DFT results

Task: estimate the r²SCAN result for Sr2Au4Ge3As (space group P-4m2).
Answer: volume 21.7 Å³/atom

Task: estimate the r²SCAN+U result for triclinic Cs₂RbTiF₆ (space group P1̄).
Answer: volume 20.1 Å³/atom

Q: What does r²SCAN give for monoclinic MgTi₅N₆ (space group C2/m)?
A: The volume is 9.5 Å³/atom.

Task: estimate the r²SCAN result for hexagonal Hf₂Fe₃Zn (space group P6₃/mmc).
Answer: volume 14.7 Å³/atom

Q: What does r²SCAN+rVV10 give for monoclinic Fr₃TlCl₄ (space group P2/c)?
A: The volume is 40.9 Å³/atom.

Q: What does r²SCAN give for hexagonal LiCu₂Sn (space group P6₃/mmc)?
A: The volume is 15.0 Å³/atom.

Q: What does r²SCAN+U give for trigonal Ag₂GaCrO₄ (space group P3̄m1)?
A: The volume is 12.0 Å³/atom.

Q: What does r²SCAN give for tetragonal Y₂ScRu₅B₂ (space group P4/mbm)?
A: The volume is 14.7 Å³/atom.

Task: estimate the r²SCAN+rVV10 result for C7H8N2S (space group P21/c).
Answer: volume 9.4 Å³/atom

Q: What does r²SCAN give for monoclinic HfNbPt₄ (space group C2/m)?
A: The volume is 16.7 Å³/atom.

Task: estimate the r²SCAN+rVV10 result for triclinic (C₆H₁₀N₂)(ClO₄)₂ (space group P1̄).
Answer: volume 9.5 Å³/atom
In the lab, it shows a volume of 9.88 Å³/atom (273 K, diffraction).

Q: What does r²SCAN+rVV10 give for monoclinic Na₃Y₂PuTe₆ (space group C2/m)?
A: The volume is 31.6 Å³/atom.

Task: estimate the r²SCAN result for orthorhombic Zr₂Co₂Ni (space group Immm).
Answer: volume 15.1 Å³/atom

Task: estimate the r²SCAN result for tetragonal Sc₅IrAl₄ (space group P4/mmm).
Answer: volume 18.6 Å³/atom

Task: estimate the r²SCAN result for monoclinic Pd₅Cu₂ (space group C2/c).
Answer: volume 14.1 Å³/atom

Task: estimate the r²SCAN+U+rVV10 result for rhombohedral ordered Cs₀.₅K₀.₅NiCl₄ (space group R3̄).
Answer: volume 29.2 Å³/atom

Q: What does r²SCAN+rVV10 give for orthorhombic C₂H₆N₂O (space group P2₁2₁2₁)?
A: The volume is 8.4 Å³/atom.
As measured, it has a volume of 8.86 Å³/atom (8 K, diffraction).

Task: estimate the r²SCAN result for tetragonal Mg₆PdZn (space group I4/mmm).
Answer: volume 19.3 Å³/atom

Task: estimate the r²SCAN result for monoclinic Hf₂Ni₂Zn₃ (space group C2/m).
Answer: volume 14.9 Å³/atom

Q: What does r²SCAN give for trigonal Ag₄ZnGa₇ (space group P3̄m1)?
A: The volume is 16.9 Å³/atom.

Q: What does r²SCAN give for monoclinic FePd₈Cu₂ (space group C2/m)?
A: The volume is 14.2 Å³/atom.

Q: What does r²SCAN give for orthorhombic La₂In₂Sn (space group Cmcm)?
A: The volume is 30.9 Å³/atom.

Q: What does r²SCAN give for Y4Ir3Ga (space group Pmm2)?
A: The volume is 22.0 Å³/atom.

Task: estimate the r²SCAN+rVV10 result for monoclinic Fr₂KCu₂Cl₆ (space group C2/m).
Answer: volume 31.6 Å³/atom

Q: What does r²SCAN give for Hf2Mn17 (space group P1)?
A: The volume is 14.7 Å³/atom.

Q: What does r²SCAN+U give for Rb3WI2F6 (space group C2/m)?
A: The volume is 32.7 Å³/atom.

Task: estimate the r²SCAN result for hexagonal Nb₂Si (space group P6̄2m).
Answer: volume 16.5 Å³/atom

Task: estimate the r²SCAN result for Mg4Zn (space group I4/m).
Answer: volume 20.6 Å³/atom

Task: estimate the r²SCAN+rVV10 result for monoclinic TlLaSiSe₄ (space group P2₁).
Answer: volume 28.4 Å³/atom

Task: estimate the r²SCAN+rVV10 result for monoclinic C₇H₇MnN₇O (space group Cc).
Answer: volume 10.5 Å³/atom
Experiment gives it a volume of 11.00 Å³/atom (100 K, diffraction).

Task: estimate the r²SCAN result for tetragonal La₈Ge₅As (space group I4̄).
Answer: volume 29.4 Å³/atom

Task: estimate the r²SCAN result for rhombohedral RaRh₄O₈ (space group R3̄m).
Answer: volume 15.8 Å³/atom